Computed values

formula & space group & lab value & method & volume per atom [Å3/atom] \\
\hline
monoclinic Ca2 Nb2 O7 & C2/m, no. 12 & Ca2 Nb2 O7 (Pna21): volume = 12.73 Å³/atom (293 K, diffraction) & DFT (r2SCAN) & 16.0 \\
Au3In5Sb & Imm2 & - & DFT (r2SCAN) & 24.2 \\
rhombohedral Co1 Ir2 Ti4 & R-3m, no. 166 & - & r²SCAN+rVV10 & 15.8 \\
cubic Br6 Cs2 U1 & Fm-3m, no. 225 & - & DFT (r2SCAN) & 39.0 \\